DFT results

MS-PBEl predicts that intermetallic AlCoRuNi (space group Pmmm, #47) has a volume per atom of 12.4 A^3/atom.
DFT-r2SCAN gives gallium sesquisulfide (Ga₂S₃) (space group Imm2, #44) a volume per atom of 21.9 A^3/atom. In experiments on Ga2S3 (Cc), the volume is 21.34 Å³/atom (294 K, diffraction).
vdW-DF3-opt1 predicts that VPd2Cu (space group P4/mmm) has a volume per atom of 13.5 A^3/atom.
DFT-r2SCAN predicts that the titanium gallium germanide Ti₄GaGe (space group P6̄m2, #187) has a volume per atom of 15.7 A^3/atom.
optB88-vdW predicts that Ta2Ru3Al (space group Cmmm) has a volume per atom of 15.2 A^3/atom.
DFT-PBEsol predicts that the calcium magnesium sulfide Ca₂MgS₃ (space group P3̄m1, #164) has a volume per atom of 20.6 A^3/atom.
DFT-PBEsol predicts that TiNiCoAl (space group F-43m) (at 8 GPa) has a volume per atom of 11.7 A^3/atom.
MACE-MPA-0 (machine-learned potential) gives intermetallic TiMnCoSn (space group F4̄3m, #216) a volume per atom of 14.4 A^3/atom.